HSE06+D3 gives arsenic pentachloride (AsCl5) (C2/m) (at 1.5 GPa) an average volume per atom of 25 Å³ per atom.
DFT (r2SCAN) gives Fe2S3N (Cc) a magnetic moment per atom of 0.2 Bohr magnetons per atom.
DFT-PBEsol predicts that magnesium germanium phosphide (MgGeP2) (I-42d) has an average volume per atom of 22 Å³ per atom.
DFT (LDA) gives monoclinic benzene (C6H6) an average volume per atom of 8 Å³ per atom. When it is measured, the volume is 9.30 Å³/atom (298 K, diffraction).
DFT-PBEsol predicts that Na2SiSTe2 (I4mm) has an average volume per atom of 27 Å³ per atom.
DFT (r2SCAN) predicts that Cu3S2Se (R3m) has an average volume per atom of 18 Å³ per atom.
hybrid DFT (HSE06) predicts that B5NAs2Sb2 (R3m) has a calculated electronic band gap of 0.0 eV.
MACE-MPA-0 (machine-learned potential) predicts that La5SbBi4 (I4/m) has an average volume per atom of 37 Å³ per atom.
BLYP predicts that Pb2NbIrO6 (Fm-3m) has a ν_H of 0.370, a longitudinal sound velocity v_l (polycrystalline) of 4.862 km s⁻¹, a v_t (polycrystal) of 2.205 km s⁻¹ and a θ_D from the mean sound velocity of 308.8 K.
hybrid DFT (HSE06) gives Sr2HfZrF12 (C222) a mass density of 5.061 g/cc, an average nearest-neighbor distance of 2.122 Å, an a-axis length of 7.544 Å, a cell parameter along the b axis of 10.91 Å, a c lattice constant of 5.363 Å and an average Sr-site bond length (10 nearest neighbors) of 2.653 Å.
optB88-vdW predicts that Li2Al2SeS3 (Fmm2) (P1 ordering, 67% unlike pairs) (remark: doubtful: it includes the strain energy of another functional's geometry) has an energy relative to the C2 ordering of 18.43 meV/atom.
PET-OMat-S (machine-learned potential) gives Ag2Cu2CrTe4 (C2/m) a formation energy of 0.0 eV/atom.
GFN1-xTB (tight binding) predicts that B2PN (Pm) (remark: doubtful) has an electron effective mass of 0.77 m₀.
SOGGA gives Sc5As4Se (I4/m) an electronic DOS in a window of about ±0.2 eV centered on the Fermi energy of 0.219 states/eV per atom.
hybrid DFT (HSE06) gives IrHgTe4 (P2/m) a calculated electronic band gap of 0.0 eV.
PBEsol+D3(BJ) gives C10H4Bi2S2 (P2_1/c) (-1% (001) biaxial strain) an electronic DOS in a window of about ±0.4 eV centered on the Fermi energy of 0.093 states/eV per atom.
DFT (r2SCAN) predicts that Ag5FCl4 (I4/mmm) (biaxially strained by +2.4% in the (001) plane, cell otherwise fixed) has a calculated electronic band gap of 0.9 eV.
SCAN predicts that Ag3NbSe3Te (R3m) (remark: doubtful: it includes the strain energy of another functional's geometry) has a formation energy of -0.4 eV/atom.
DFT (r2SCAN) gives Ta2WCo9 (R3m) (+1.5% biaxial strain in the (10-10) plane, other dimensions held) an average nearest-neighbor distance of 2.476 Å, a shortest Ta nearest-neighbour distance of 2.553 Å and a d_max from Ta to its first coordination shell of 2.630 Å.
HSE12s gives Ta6InBi (Pm-3) a calculated electronic band gap of 0.0 eV.
DFT-PBEsol predicts that InHBr2 (I4/mcm) has a B_0 of 17 GPa.
DFT-PBEsol gives Ni6IrPt (P4/mmm) an average volume per atom of 11 Å³ per atom.
DFT-PBEsol gives Sc3Ga2Al3P8 (Cmm2) an average volume per atom of 22 Å³ per atom.
DFT-PBEsol predicts that RhPd4Zn5 (P4/mmm) (+1% axial strain in the [001] direction) has an average volume per atom of 14 Å³ per atom.